First-principles data

HSE06 run on Al₃AsInSb₃ in P3m1 finished: calculated bandgap = 0.92 eV
evGW@r²SCAN run on AsGa₂In₂P₃ in I4̄m2 finished: calculated bandgap = 1.37 eV
r²SCAN+SOC run on Fe₂TiZn in P4/mmm (remark: doubtful) finished: calculated bandgap = 0.00 eV
SOGGA11-X run on carbon bisulfide (CS₂) in P4₂/mnm, at a pressure of 4 GPa finished: calculated bandgap = 4.69 eV
HSE06 run on KBaI2Br in P4/mmm, at 1.5 GPa finished: calculated bandgap = 3.88 eV
B1WC run on Ga2SeSTe in Cc, +4.5% shear strain between [010] and [001] finished: calculated bandgap = 2.71 eV
HSEsol run on Cr₂Ta₅V in I4/mmm, +3% (110) biaxial strain finished: calculated bandgap = 0.00 eV
HSE06 run on CoAu7 in Fm-3m (remark: not the ground state) finished: calculated bandgap = 0.00 eV
evGW0@PBEsol run on SrPbSnO4 in Cmcm finished: calculated bandgap = 3.81 eV
HSE12s+SOC run on Hf₃PdPtZr₃ in R3 finished: calculated bandgap = 0.00 eV
r2SCAN run on CoAuCu4Sn6 in P-3m1, at 5 GPa finished: calculated bandgap = 0.00 eV
SG4 run on CoCuNb₂ in I4/mmm, [110] axis strained uniaxially by +1.5% finished: calculated bandgap = 0.00 eV
LDA run on ST12 germanium, -1.5% (100) biaxial strain finished: calculated bandgap = 0.40 eV
rVV10 run on C₁₂H₆N₂O₂S in P2₁/c, at a pressure of 6 GPa (remark: doubtful: the cell isn't fully relaxed) finished: calculated bandgap = 1.39 eV
HSE06 run on Ge2Te3 in P-31m, +1.5% uniaxial strain along [0001] finished: calculated bandgap = 0.00 eV
HSE06 run on β-trilithium tantalate, at a pressure of 10 GPa finished: calculated bandgap = 6.06 eV; vs measured: Li3TaO4 (C2/c) at ambient pressure: smallest direct gap 4.85 eV (diffuse reflectance)